## Co3Cu2 (C2/m, No. 12), biaxially strained by +1.6% in the (100) plane
MACE-MPA-0 (machine-learned potential) results
elastic strain energy: 3.787 meV per atom
mean biaxial stress (tension positive): 3.193 GPa

## NbO4V (I4_1md, No. 109), cell parameters taken from TiVO4
DFT-PBEsol results
mean nearest-neighbour distance: 1.908 Å
average distance from the Nb site to its 6 nearest neighbors: 1.964 Å

## Hf3S8Zr (C2/m, No. 12), under uniaxial strain of +2% in the [001] direction
rev-vdW-DF2 results
mean atomic volume: 21.9 A^3/atom

## CGeSi2 (P-4m2, No. 115), under uniaxial strain of -2% in the [100] direction
GFN1-xTB (tight binding) results
density of states within about 0.2 eV of the Fermi energy: 0.122 states/eV per atom
elastic strain energy: 3.574 meV per atom
stress along the uniaxial loading direction (positive for tension): -3.400 GPa

## B4GaGd (Cmmm, No. 65)
PBE+U results
mean atomic volume: 10.8 A^3/atom

## PdPtSe2Te2 (Pm, No. 6)
LAK results
density of states within about 0.2 eV of the Fermi energy: 0.367 states/eV per atom

## BiS3Sb (R3m, No. 160)
SevenNet-l3i5+D3(BJ) (machine-learned potential) results
Hill shear modulus: 20.35 GPa
VRH-averaged elastic modulus E: 52.59 GPa
elastic stiffness c11: 82.76 GPa
elastic stiffness c12: 33.35 GPa
elastic stiffness c13: 30.06 GPa
elastic stiffness c33: 45.94 GPa

## CdSeTeZn (R3m, No. 160)
PET-OMat-S (machine-learned potential) results
ΔHf: -0.31 eV/atom

## S4Tl2ZnZr (C2/m, No. 12), +3% biaxial (001) strain at constant perpendicular cell length
HSE06@PBE results
calculated direct band gap: 2.181 eV

## B20 GeRu
DFT-PBE results
remark: doubtful: the gap is so narrow that the bands may be crossed or inverted
calculated E_gap: 0.12 eV
experiment: band gap = 0.15 eV (B20 cubic, ceramic, electrical resistivity)

## B2 cesium iodide
PBEsol+D3(BJ) results
orientationally averaged effective hole mass (harmonic average): 0.761 m_e

## WMoN2 (P3m1)
DFT-PBEsol results
lowest optical phonon frequency at Γ (imaginary shown as negative): 93.26 cm⁻¹

## GeSiSn2 (Cm, No. 8)
WC results
calculated E_gap: 0.00 eV

## C8Si7Sn (Pm, No. 6), biaxially strained by -0.75% in the (001) plane
HSE06@PBE results
calculated E_gap: 2.34 eV

## O4SiSn (F-43m, No. 216)
DFT-PBE results
ΔHf: -1.93 eV/atom

## AlAsGaSb (R3m, No. 160), +4.5% shear deformation between [0001] and [1-100]
PET-OMat-S+D3(BJ) (machine-learned potential) results
remark: without LO-TO splitting
highest phonon wavenumber at q = 0 (without LO–TO splitting): 361 cm⁻¹

## ScInN2 (P4/nmm)
PET-MAD-S 1.6 (machine-learned potential) results
Hill shear modulus: 122.3 GPa
VRH-averaged elastic modulus E: 302.6 GPa
elastic stiffness c11: 375.7 GPa
elastic stiffness c12: 69.57 GPa
elastic stiffness c13: 131.6 GPa
elastic stiffness c33: 308.8 GPa

## Ba3I4O2Sr (Cm, No. 8), under uniaxial strain of -2.4% in the [010] direction
DFT-PBE results
unit cell dimension a: 15.58 Å
b: 6.652 Å
unit-cell edge length c: 7.937 Å
ρ_calc: 4.732 g/cm^3
mean nearest-neighbour distance: 2.888 Å
minimum first-shell coordination distance d_min of O: 2.384 Å

## Al2BGaN4 (Pm, No. 6)
HSE06@PBE results
calculated E_gap: 4.02 eV

## lithium orthoantimonate (Li3SbO4) (I4/mmm, No. 139), biaxially strained by +1.6% in the (001) plane
DFT-PBEsol results
lattice strain Δd/d0 of the (001) planes: -1.384 %

## Hf3Zr2N5 (Immm), -4.5% uniaxial strain along [010]
DFT-PBEsol results
unit cell dimension a: 3.220 Å
b: 4.313 Å
unit-cell edge length c: 16.11 Å
ρ_calc: 11.70 g/cm^3
mean nearest-neighbour distance: 2.157 Å
minimum first-shell coordination distance d_min of Hf: 2.157 Å

## C6Si5Sn (C2, No. 5), biaxially strained by +0.8% in the (100) plane
DFT-r2SCAN results
mean atomic volume: 11.3 A^3/atom

## Br3Cl3Cs2Ga2 (Fmm2, No. 42)
DFT (LDA) results
ΔHf: -1.59 eV/atom

## HfO6Pb2Sn (P4/mmm, No. 123)
r2SCANh results
calculated E_gap: 3.65 eV

## La3Mn5O14Zr (P321, No. 150)
PBE+U results
mean atomic volume: 14.2 A^3/atom

## rock-salt silver(I) fluoride
DFT (LDA) results
mean magnitude of the group velocity on the Fermi surface: 2.225 10⁵ m/s

## titanium orthosilicate (TiSiO4) (Cmmm, No. 65), +4.5% strain along the [001] axis, no transverse cell relaxation
DFT-PBEsol results
mean nearest-neighbour distance: 1.853 Å
minimum first-shell coordination distance d_min of O: 1.816 Å
maximum distance from O to its first-shell neighbors: 1.992 Å

## BiSbTe3 (Immm)
SevenNet-l3i5 (machine-learned potential) results
ΔHf: -0.06 eV/atom

## MoSi8W3 (C2/m, No. 12), at 5 GPa
revTPSS results
density of states within about 0.4 eV of the Fermi energy: 0.113 states/eV per atom

## W2MoGe3Si3 (Cm), +1.5% biaxial strain in the (001) plane, other dimensions held
DFT-PBE results
density of states within about 0.2 eV of the Fermi energy: 0.166 states/eV per atom
elastic strain energy: 9.149 meV per atom
mean biaxial stress (tension positive): 6.638 GPa

## γ-MoC (P-6m2), +1% uniaxial strain along [0001]
DFT-r2SCAN results
calculated E_gap: 0.00 eV
experiment: unstrained MoC (NaCl type, Fm-3m): band gap = 0 eV (a metal, no gap)

## sodium antimonate (NaSbO3) (R-3, No. 148), cell parameters taken from AgSbO3
DFT-PBE results
calculated E_gap: 2.50 eV
experiment: unstrained NaSbO3 (ilmenite, R-3): band gap = 3.6 eV